First-principles data

Q: What does r²SCAN+rVV10 give for N<sub>3</sub>Sc<sub>2</sub>Ti (I4/mmm, tetragonal)?
A: The modulus of rigidity (G) is 187 GPa and the elastic modulus is 446 GPa.

Task: estimate the r2SCAN result for anti-ThCr2Si2-type BiEr<sub>2</sub>O<sub>2</sub> (I4/mmm, tetragonal).
Answer: modulus of rigidity (G) 39 GPa and elastic modulus 100 GPa

Task: estimate the r2SCAN result for galena (PbS) (Fm-3m, cubic).
Answer: modulus of rigidity (G) 32 GPa and elastic modulus 81 GPa
Experiment gives PbS (Fm-3m) a shear modulus of 31.9 GPa (295 K, Voigt-Reuss-Hill average of measured elastic constants) and a Young's modulus of 70.2 GPa (300 K, from measured sound speeds, ultrasonic pulse-echo).

Q: What does PBEsol give for NTi<sub>2</sub>Zn (P6<sub>3</sub>/mmc, hexagonal)?
A: The modulus of rigidity (G) is 99 GPa and the elastic modulus is 244 GPa.

Q: What does r2SCAN give for Cu<sub>4</sub>InMg (F-43m, cubic)?
A: The modulus of rigidity (G) is 39 GPa and the elastic modulus is 104 GPa.

Task: estimate the r2SCAN result for CoO<sub>8</sub>Ta<sub>2</sub>Zn<sub>2</sub> (C2/c, monoclinic).
Answer: modulus of rigidity (G) 55 GPa and elastic modulus 146 GPa

Task: estimate the r²SCAN+rVV10 result for Cd<sub>2</sub>SSe<sub>2</sub>Zn (Cmc2<sub>1</sub>, orthorhombic).
Answer: modulus of rigidity (G) 19 GPa and elastic modulus 52 GPa

Q: What does r2SCAN give for As<sub>2</sub>Mg<sub>2</sub>O<sub>8</sub>Ra (R-3, rhombohedral)?
A: The modulus of rigidity (G) is 47 GPa and the elastic modulus is 114 GPa.